First-principles data

formula; space group; case; theory; result; experiment
Zr4N3; Cmmm; -1.2% biaxial strain in the (001) plane; r²SCAN; "a 6.401 angstrom; lattice parameter b 9.058 angstrom; lattice parameter c 3.294 angstrom; density 7.077 g/cm³; average nearest-neighbor distance ⟨d_NN⟩ 2.247 angstrom; minimum distance from N to its nearest neighbors 2.231 angstrom"; -
TaNO; C2/m; -; HSE; "a 13.04 angstrom; lattice parameter b 3.854 angstrom; lattice parameter c 6.706 angstrom; density 8.723 g/cm³; average nearest-neighbor distance ⟨d_NN⟩ 1.942 angstrom; conventional unit cell angle β 107.6 deg"; a = 12.931, b = 3.874, c = 6.698 Å (powder X-ray diffraction, on the paper's own axes)
AlCrRh4Ga2; No. 123; under 12 GPa; GGA-PBEsol; "a 4.150 angstrom; lattice parameter c 5.879 angstrom; density 10.33 g/cm³; average nearest-neighbor distance ⟨d_NN⟩ 2.538 angstrom; minimum distance from Al to its nearest neighbors 2.533 angstrom; distance from Al to its farthest first-shell neighbor 2.533 angstrom"; -
PdPt2Sb2; No. 166; -; r²SCAN; "a 4.028 angstrom; lattice parameter c 21.29 angstrom; density 12.32 g/cm³; average nearest-neighbor distance ⟨d_NN⟩ 2.653 angstrom; minimum distance from Sb to its nearest neighbors 2.620 angstrom; distance from Sb to its farthest first-shell neighbor 2.813 angstrom"; -
Ag3AsSe3; No. 161; -; r²SCAN; "a 11.38 angstrom; lattice parameter c 8.961 angstrom; density 6.305 g/cm³; average nearest-neighbor distance ⟨d_NN⟩ 2.486 angstrom; minimum distance from Ag to its nearest neighbors 2.557 angstrom; distance from Ag to its farthest first-shell neighbor 2.840 angstrom"; a = 11.299, c = 8.759 Å (diffraction)
Pt5InGe; No. 123; (001)-plane biaxial strain: -1.5%; r²SCAN; "a 3.931 angstrom; lattice parameter c 7.312 angstrom; density 17.09 g/cm³; average nearest-neighbor distance ⟨d_NN⟩ 2.587 angstrom; minimum distance from In to its nearest neighbors 2.780 angstrom; distance from In to its farthest first-shell neighbor 2.873 angstrom"; -
aluminium tetraoxycarbide (Al4CO4); No. 36; uniaxial [001] strain of +1.5%; r²SCAN; "a 5.717 angstrom; lattice parameter b 8.486 angstrom; lattice parameter c 9.227 angstrom; density 2.729 g/cm³; average nearest-neighbor distance ⟨d_NN⟩ 1.801 angstrom; minimum distance from C to its nearest neighbors 1.902 angstrom"; Al4CO4 (Cmc21): a = 5.76, b = 8.537, c = 9.121 Å (diffraction, on the paper's own axes)
sodium tetrathioantimonate (Na3SbS4); No. 217; -; GGA-PBEsol; "a 7.112 angstrom; density 2.945 g/cm³; average nearest-neighbor distance ⟨d_NN⟩ 2.568 angstrom"; a = 7.191 Å (cubic)
ordered Mg0.5Zn0.5Al2O4; No. 38; -; r²SCAN; "a 9.422 angstrom; lattice parameter b 2.775 angstrom; lattice parameter c 9.173 angstrom; density 4.509 g/cm³; average nearest-neighbor distance ⟨d_NN⟩ 1.901 angstrom"; -
WAlO4; No. 65; (001)-plane biaxial strain: -0.75%; r²SCAN; "a 6.285 angstrom; lattice parameter b 6.586 angstrom; lattice parameter c 2.842 angstrom; density 7.759 g/cm³; average nearest-neighbor distance ⟨d_NN⟩ 1.886 angstrom; minimum distance from W to its nearest neighbors 1.895 angstrom"; unstrained WAlO4 (C2/m): density = 7.69 g/cm³ (single crystal)
NbAg3; No. 129; uniaxial [001] strain of -1%; r²SCAN; "a 2.838 angstrom; lattice parameter c 17.23 angstrom; density 9.967 g/cm³; average nearest-neighbor distance ⟨d_NN⟩ 2.838 angstrom; minimum distance from Nb to its nearest neighbors 2.838 angstrom; distance from Nb to its farthest first-shell neighbor 3.022 angstrom"; -
Sr2AuZn; No. 11; (001)-plane biaxial strain: +0.75%; r²SCAN; "a 6.343 angstrom; lattice parameter b 4.555 angstrom; lattice parameter c 8.965 angstrom; density 5.950 g/cm³; average nearest-neighbor distance ⟨d_NN⟩ 2.989 angstrom; minimum distance from Zn to its nearest neighbors 2.693 angstrom"; -
defect chalcopyrite mercury selenogallate; -; uniaxial [001] strain of +3%; r²SCAN; "a 5.744 angstrom; lattice parameter c 11.17 angstrom; density 5.910 g/cm³; average nearest-neighbor distance ⟨d_NN⟩ 2.464 angstrom; minimum distance from Hg to its nearest neighbors 2.675 angstrom; distance from Hg to its farthest first-shell neighbor 2.675 angstrom"; "unstrained HgGa2Se4 (defect chalcopyrite, I-4): a = 5.715, c = 10.78 Å (298 K); unstrained HgGa2Se4 (tetragonal, I-4): density = 6.1 g/cm³"
CdBe3S3Se; Pmm2; -; r²SCAN; "a 3.621 angstrom; lattice parameter b 3.622 angstrom; lattice parameter c 10.70 angstrom; density 3.725 g/cm³; average nearest-neighbor distance ⟨d_NN⟩ 2.199 angstrom"; -
Ti5Co2; No. 15; -; r²SCAN; "a 13.65 angstrom; lattice parameter b 5.575 angstrom; lattice parameter c 5.619 angstrom; density 5.556 g/cm³; average nearest-neighbor distance ⟨d_NN⟩ 2.329 angstrom; conventional unit cell angle β 92.94 deg"; -
Ta2W9Mo; P-3m1; -0.8% biaxial strain in the (11-20) plane; r²SCAN; "a 4.484 angstrom; lattice parameter c 10.99 angstrom; density 18.20 g/cm³; average nearest-neighbor distance ⟨d_NN⟩ 2.724 angstrom; minimum distance from Mo to its nearest neighbors 2.709 angstrom; distance from Mo to its farthest first-shell neighbor 2.756 angstrom"; -